formula  space group  theory  bulk modulus in the random-phase approximation [GPa]  lab value
ThRh₅As₂  Immm  the RPA on the bulk modulus (on r2SCAN's orbitals)  198  -
Nb₂SnC MAX phase  -  the RPA on the bulk modulus (on r2SCAN's orbitals)  178  bulk modulus 180 GPa (211 MAX phase, hexagonal, powder, 300 K, high-pressure synchrotron XRD in DAC)
calcite-type AlBO₃  -  the RPA on the bulk modulus (on r2SCAN's orbitals)  220  bulk modulus 207.2 GPa (synchrotron powder XRD in a diamond anvil cell at room temperature)